Calculated properties

According to DFT-PBEsol, Ge3Si7 [Cm] (remark: doubtful) has an effective mass of electrons of 0.26 mₑ. According to DFT-r2SCAN, Sr3MoSe6 [P2_1/c] has a volume of 28.4 Å3/atom. At the PBEsol+D3(BJ) level, Sr2SeI2 [R-3m] (on the lattice of Sr2TeI2) shows a calculated bandgap energy of 2.76 eV. At the DFT-PBEsol level, Ba2RuZnO6 [Fm-3m] (remark: not the ground state) shows a bulk modulus B of 142 GPa. According to SG4, rock-salt gallium(III) arsenide [Fm-3m] has a volume of 18.5 Å3/atom. In the lab, GaAs (F-43m) shows a volume of 22.59 Å³/atom (diffraction). At the revTPSS level, Zr6RuTeSe [P-6] shows an electronic density of states near the Fermi level (within about 0.2 eV) of 0.788 states/eV per atom. At the HSE06+D3(BJ) level, NbWMoSe6 [Cm] (-3% biaxial strain in the (010) plane) shows a calculated bandgap energy of 0.00 eV. At the DFT-PBEsol level, Mg2AuAlTe4 [I-42m] shows a density of 5.193 g/cm³, an average nearest-neighbor distance of 2.681 Å, an a of 6.319 Å, a unit-cell edge length c of 12.54 Å and an Au-site bond length averaged over the 4 nearest neighbours of 2.740 Å. According to BEEF-vdW, Hg5Se3Te2 [Imm2] has a ΔH_f of -0.06 eV per atom. At the N12 level, MgTaCo2 [Fm-3m] shows a R(589 nm) of 57.51 %, a real part of the complex refractive index at 589 nm of 4.208, an imaginary refractive index (589 nm) of 3.534, a real part of the complex refractive index at 193 nm of 1.128 and an imaginary refractive index (193 nm) of 1.768. At the DFT (LDA) level, a nanosheet of silver monofluoride (AgF) (-2% biaxial strain in its plane) shows an E(ε) − E(0) of 3.482 meV per atom and a mean in-plane stress (σ_xx + σ_yy)/2 (negative in compression) of -0.926 N/m. At the PET-OMat-S (machine-learned potential) level, PbCd6Te7 [R3m] shows a ΔH_f of -0.42 eV per atom. According to vdW-DF-cx, TaCo3 [P6_3/mmc] has a ΔH_f of -0.29 eV per atom. According to DFT-r2SCAN, NaH6PO6 [P2_12_12_1] (at 5 GPa) (remark: without LO-TO splitting) has an ω_max(Γ) of 3716 cm⁻¹. According to DFT-r2SCAN, In3AlN2As2 [Pmm2] has an electronic density of states near the Fermi level (within about 0.2 eV) of 0.135 states/eV per atom. According to optPBE-vdW, Ru4Rh [I4/m] has a volume of 14.0 Å3/atom.